DFT results

Ga2SiTe [I-42d] / HSE06 hybrid DFT / calculated bandgap: 1.4 eV
ZnBa2P2 [Ibam] / HSE06 hybrid DFT / calculated bandgap: 1.3 eV
Cu63Cr [Fm-3m] / r2SCAN meta-GGA / calculated bandgap: 0.0 eV
Nb3CoS6 [P6322] / r2SCAN meta-GGA / calculated bandgap: 0.0 eV [experiment: band gap 0 eV (metallic, no gap)]
Y2O2(O2) [C2/m] / HSE06 hybrid DFT / calculated bandgap: 5.8 eV
Zn17W18MoN36 [P-3m1] / HSE06 hybrid DFT / calculated bandgap: 0.0 eV
Bi4SrTe7 [P-3m1] / HSE06+D3 / calculated bandgap: 0.8 eV
AlCuSiSe4 [I-4] / an optimally tuned hybrid with spin-orbit coupling / calculated bandgap: 3.7 eV
Nb2TaO6 [P42/mnm] / HSE06 hybrid DFT / calculated bandgap: 0.4 eV
zinc-blende ZnPo / HSE06 hybrid DFT / calculated bandgap: 0.5 eV
H6O2HfF6 [P-3m1] / HSE06 hybrid DFT / calculated bandgap: 9.4 eV
SnZnLi2S4 [I-42m] / HSE06+D3 / calculated bandgap: 3.1 eV [experiment: SnZnLi2S4 (Pc): band gap 2.87 eV (powder, diffuse reflectance)]